First-principles data

V2CAs in P6_3/mmc, hexagonal by BEEF-vdW -> cell length a 3.112 Å, c-axis lattice parameter 11.399 Å [expt.: a = 3.111, c = 11.39 Å (293 K, powder XRD)]
perovskite CaSnO3 by r2SCAN+D3 -> E_form -2.6 eV/atom
TlAsSe2 in P2_1/c, monoclinic by vdW-DF2 -> cell length a 6.608 Å, lattice parameter b 25.507 Å, c-axis lattice parameter 13.523 Å, angle β between lattice vectors a and c 110.65 °
Al in Fm-3m by r2SCAN -> bulk modulus B0 94 GPa [expt.: bulk modulus = 75 GPa (293 K)]
chalcopyrite CuGaS2 by BLYP -> cell length a 5.484 Å, c-axis lattice parameter 10.842 Å [expt.: a = 5.36, c = 10.49 Å (chalcopyrite, 298 K)]
defect chalcopyrite HgGa2Se4 in I-4, tetragonal by r2SCAN0 -> E_form -0.7 eV/atom
Gd3Ga5O12 in Ia-3d, cubic by HSE06+D3 -> μ_spin(Gd) 6.89 μ_B
NbAu2 in P6/mmm, hexagonal by vdW-DF2 -> E_form 0.0 eV/atom
tetradymite-type Sb2Te2Se by PBE0 -> atomic volume 32 A^3/atom [expt.: volume = 30.32 Å³/atom (302 K, diffraction)]
Cs2Hg6S7 in P4_2nm, tetragonal by vdW-DF2 -> E_form -0.4 eV/atom
CuAl2O4 in Fd-3m by r2SCAN0 -> theoretical energy gap 4.4 eV
chalcopyrite ZnSnAs2 by r2SCAN+rVV10 -> atomic volume 25 A^3/atom [expt.: volume = 25.04 Å³/atom (diffraction)]
Ca12Al14O33 in I-4, tetragonal by HSE06+D3 -> theoretical lowest direct bandgap 3.28 eV [expt.: Ca12Al14O33 (C12A7, I-43d): band gap = 7.0 eV]
pyrochlore Y2Ti2O7 in Fd-3m, cubic by rVV10 (remark: without LO-TO splitting) -> top zone-centre optical mode 749 cm-1
PtS in P42/mmc by AM05 -> cell length a 3.484 Å, c-axis lattice parameter 6.043 Å [expt.: a = 3.469, c = 6.109 Å (tetragonal, B17)]
GaNb4S8 in F-43m, cubic by SCAN -> cell length a 10.021 Å [expt.: a = 10.02 Å (X-ray diffraction)]
CoP2 in P2_1/c, monoclinic by B3LYP -> atomic volume 13 A^3/atom
cubic Mg2Si by RPBE -> E_form -0.2 eV/atom [expt.: formation enthalpy = -63.59 kJ/mol (cubic)]
Cs2W3O9(TeO3) in P6_3, hexagonal by rVV10 -> E_form -2.2 eV/atom
GdB6 in Pm-3m, cubic by PBE -> cell length a 4.113 Å [expt.: a = 4.108 Å (cubic, CsCl type)]
spessartine (Mn3Al2Si3O12) by r2SCAN+D4 -> atomic volume 10 A^3/atom [expt.: volume = 9.77 Å³/atom (103 K, diffraction)]
cadmium thiogallate (CdGa2S4) by r2SCANh -> E_form -0.9 eV/atom
C15 HfZn2 in Fd-3m, cubic by revPBE -> net spin moment 0.3 Bohr magnetons per atom
scheelite-type CaMoO4 in I4_1/a, tetragonal by BLYP (remark: the highest polar mode's) -> zone-centre transverse optical phonon frequency 760 cm-1